* hexagonal SnNi2Sb (P-6m2), (0001) plane strained biaxially by +1.2%: DFT-r2SCAN electronic DOS in a window of about ±0.2 eV centered on the Fermi energy 0.478 states/eV per atom, avg. Fermi velocity v_F 6.809 10⁵ m/s, directionally averaged bare plasma frequency 6.378 eV, basal-plane Drude plasma energy ħω_p 7.057 eV, Drude ħω_p (c-axis component) 4.734 eV, bulk resistivity × MFP, directional mean 9.735 10⁻¹⁶ Ω m²
* cubic IrW3 (Pm-3n): DFT-HSE06 average volume per atom 15.4 Å^3/atom
* monoclinic ordered ZnGeP1.5Sb0.5 (C2), -2.4% [010] uniaxial strain: DFT-HSE06 (remark: without LO-TO splitting) top zone-centre optical mode 384 cm⁻¹
* tetragonal Cu4TiSc3 (P4/mmm): DFT-r2SCAN calculated density 5.576 g cm⁻³, mean distance to the closest neighbouring atom 2.741 Å, unit-cell edge length a 3.194 Å, lattice parameter c 12.75 Å, d_avg (Cu site to first-shell neighbours) 2.934 Å
* SrZn2Si2N (Fmmm): vdW-DF3-opt1 electronic DOS in a window of about ±0.4 eV centered on the Fermi energy 0.205 states/eV per atom
* monoclinic Cu2FeSr3O6 (C2/m): PET-OMat-S (machine-learned potential) average volume per atom 13.7 Å^3/atom
* cubic BN (F-43m), -1.2% [001] uniaxial strain: PET-MAD-S 1.6 (machine-learned potential) directionally averaged lattice thermal conductivity κ_L at 300 K 891.1 W/mK, κ_L (⊥ c, 300 K) 887.4 W/mK, lattice thermal conductivity in the c direction at 300 K 898.6 W/mK, isotopically pure lattice thermal conductivity κ_pure at 300 K, averaged over x, y and z 1787 W/mK; vs measured: unstrained BN (F-43m): thermal conductivity 760 W/(m K) (300 K); unstrained BN (cubic, F-43m): thermal conductivity 740 W/(m K) (296 K); unstrained BN (zincblende, F-43m): thermal conductivity 7.4 W/(cm K)
* orthorhombic Hf4N3O (Cmmm): r²SCAN+SOC average volume per atom 11.6 Å^3/atom
* tetragonal ordered NdP0.5Sb0.5 (P4/mmm), with the lattice vectors of La2PSb: DFT-PBEsol (remark: doubtful) electronic DOS in a window of about ±0.2 eV centered on the Fermi energy 2.483 states/eV per atom
* hexagonal Nb3C2P (P63/mmc): HSE12s average volume per atom 12.4 Å^3/atom
* rhombohedral MoNbCN (R3m), 2.5 GPa: rMS-RPBEl electronic DOS in a window of about ±0.2 eV centered on the Fermi energy 0.369 states/eV per atom, avg. Fermi velocity v_F 5.463 10⁵ m/s
* orthorhombic InAu3 (Pmmn): HSE12s average volume per atom 18.4 Å^3/atom; vs measured: volume 17.98 Å³/atom (diffraction)
* Nb3Mo5 (Im-3m): DFT-PBEsol electronic DOS in a window of about ±0.2 eV centered on the Fermi energy 0.496 states/eV per atom, Hill-averaged shear modulus G_H 100.8 GPa, Hill-averaged Young's modulus 266.2 GPa, elastic tensor component C11 438.9 GPa, elastic tensor component C12 150.7 GPa, elastic tensor component C44 79.12 GPa
* tetragonal GaHfCo2 (P4/mmm), +3% biaxial strain parallel to (001), zero out-of-plane strain: DFT-PBEsol (remark: without LO-TO splitting) top zone-centre optical mode 203 cm⁻¹
* InAlN2 (I-42d), -0.5% uniaxial strain along [001]: BEEF-vdW elastic strain energy 0.126 meV/atom, uniaxial stress σ (positive in tension) -0.593 GPa
* B2AsSb (R3m): DFT-r2SCAN average volume per atom 16.0 Å^3/atom
* orthorhombic HgSO4 (Pmn21): DFT-PBEsol average volume per atom 12.8 Å^3/atom; vs measured: volume 12.65 Å³/atom (diffraction)
* trigonal CrTi5Se6 (P-31m): DFT (LDA) (remark: doubtful: it includes the strain energy of another functional's geometry) formation enthalpy -1.03 eV per atom
* Hg2Cd2Se3Te (Pm), +1.5% biaxial strain in the (100) plane, other dimensions held: Stillinger-Weber (force field) frequency of the lowest Γ-point optical mode (negative values denote imaginary frequencies) 51.04 cm⁻¹
* rhombohedral Pd3S2 (R32): PBEsol+DMFT largest long-lived d-shell local moment in the paramagnetic state 0.038 μB, largest instantaneous d-electron local moment 0.860 μB, quasiparticle mass renormalisation 1.098
* NaSc2BiO6 (R3): DFT-PBEsol (remark: doubtful) direction-averaged hole mass m_h (harmonic mean) 4.609 m_0
* hexagonal Y2CN2O2 (P63/mmc), +2.25% [0001] uniaxial strain: DFT-PBEsol elastic strain energy 4.027 meV/atom, uniaxial stress σ (positive in tension) 4.211 GPa
* wurtzite BAs (P63mc): DFT-PBEsol average volume per atom 13.6 Å^3/atom; vs measured: BAs (F-43m): volume 13.63 Å³/atom (diffraction)
* rhombohedral LiK2As (R3m): DFT-PBEsol (remark: doubtful: two programs disagree under PBEsol) direction-averaged hole mass m_h (harmonic mean) 0.268 m_0
* ScIn3O6 (P-6m2): DFT-r2SCAN theoretical smallest valence-to-conduction band gap at the same k-point 2.072 eV
* orthorhombic Rb (Fddd): DFT-HSE06 electronic DOS in a window of about ±0.2 eV centered on the Fermi energy 0.836 states/eV per atom, avg. Fermi velocity v_F 6.968 10⁵ m/s
* orthorhombic Al2Hg2Sr (Fmmm): DFT-r2SCAN unit-cell edge length a 6.199 Å, b-axis lattice constant 6.208 Å, lattice parameter c 12.15 Å, calculated density 7.711 g cm⁻³, mean distance to the closest neighbouring atom 2.857 Å, average distance between Hg and its 5 nearest neighbours 2.747 Å
* Ba4CoCuO6 (C2/m): DFT-r2SCAN average distance between Cu and its 4 nearest neighbours 2.211 Å, average distance between Co and its 4 nearest neighbours 1.846 Å
* orthorhombic CrTi2 (Cmcm), 2 GPa: DFT-PBEsol electronic DOS in a window of about ±0.2 eV centered on the Fermi energy 1.393 states/eV per atom
* beta-Co2As2O7 (C2/m): DFT-PBEsol (remark: doubtful: it relaxed to a cell whose proportions differ from the given one's by over 8%) net magnetic moment μ 0.55 μB per atom
* rhombohedral GaSF (R3m), 2 GPa: rVV10 average volume per atom 18.5 Å^3/atom
* rhombohedral TiMn2CdO6 (R3): DFT-PBEsol net magnetic moment μ 0.80 μB per atom